Calculated properties

tetragonal IrAlO₄ (space group I4₁md, no. 109) was studied in r²SCAN, where its volume equals 10 Å³/atom.
Within HSE06, Cu2In3Sb2 (space group C2/m) is found to have a volume of 22 Å³/atom.
In4BPAs4 (space group Imm2) was studied in PET-MAD-S 1.6 (machine-learned potential), where its volume equals 24 Å³/atom.
Within HSE06+D3, rhombohedral ZnIn₂Se₄ (space group R3m, no. 160) (+2% (0001) biaxial strain) is found to have a volume of 27 Å³/atom. As measured, unstrained ZnIn2Se4 (I-4) has a volume of 26.60 Å³/atom (diffraction).
Within HSEsol, Co2AlSi (space group Fm-3m) (spins alternating (110) planes) is found to have a volume of 10 Å³/atom.
Within r2SCAN-L, cubic K₂NbRuO₆ (space group Fm3̄m, no. 225) is found to have a volume of 12 Å³/atom.
Within MACE-MPA-0 (machine-learned potential), monoclinic Ti₂Se₃ (space group P2₁/m, no. 11) is found to have a volume of 21 Å³/atom.
Within PET-OMat-S (machine-learned potential), rhombohedral AgBiS₂ (space group R3̄m, no. 166) is found to have a volume of 23 Å³/atom. In the lab, AgBiS2 (P-3m1) shows a volume of 22.79 Å³/atom (diffraction).
monoclinic CI₃F₃Ge (space group C2/m, no. 12) was studied in SevenNet-l3i5+D3(BJ) (machine-learned potential), where its volume equals 28 Å³/atom.
monoclinic Zr₂Ta₂C₃ (space group C2/m, no. 12) was studied in PBEsol, where its volume equals 13 Å³/atom.
triclinic BiTe₂Br₄ (space group P1̄, no. 2) was studied in LDA, where its volume equals 33 Å³/atom.
Within PBEsol, monoclinic In₈Ge₃ (space group C2/m, no. 12) is found to have a volume of 24 Å³/atom.
Within PET-OMat-S (machine-learned potential), monoclinic Cr₂Cu₄Al₅In₃ (space group C2, no. 5) is found to have a volume of 17 Å³/atom.
hexagonal AuCu₂Sn₃ (space group P6₃/mmc, no. 194) was studied in PBEsol, where its volume equals 20 Å³/atom.
Within PET-OMat-S (machine-learned potential), rhombohedral CoNi₂Ge₄ (space group R3̄m, no. 166) is found to have a volume of 15 Å³/atom.
Within HSE06+D3, trigonal TiPt₂S₃Se₃ (space group P3m1, no. 156) (+1.6% (0001) biaxial strain) is found to have a volume of 21 Å³/atom.
Within r²SCAN, monoclinic NaLiV₂Se₃S (space group C2/m, no. 12) (-1.5% (001) biaxial strain) is found to have a volume of 17 Å³/atom.
tetragonal AgCu₅P (space group P4/mmm, no. 123) was studied in vdW-DF2, where its volume equals 15 Å³/atom.
SrSiO3 (space group Pm-3m) (-0.5% biaxial strain in the (001) plane) was studied in LDA, where its volume equals 10 Å³/atom. In the lab, unstrained SrSiO3 (C2/c) shows a volume of 14.92 Å³/atom (293 K, diffraction).
Within r²SCAN, tetragonal Hf₅Os₄Co (space group P4/mmm, no. 123) is found to have a volume of 17 Å³/atom.
rhombohedral Cr₂Ir₂C (space group R3̄m, no. 166) was studied in vdW-DF2, where its volume equals 12 Å³/atom.
rutile GeO2 (space group P42/mnm) was studied in r²SCAN, where its volume equals 9 Å³/atom. Experimentally, it has a volume of 9.20 Å³/atom (diffraction).
Within r²SCAN, monoclinic HfZr₃Ni₂Ge₂Si₂ (space group Cm, no. 8) (pressurized to 5 GPa) is found to have a volume of 16 Å³/atom.
Within PBEsol, Sc3Ti5N8 (space group R-3m) is found to have a volume of 10 Å³/atom.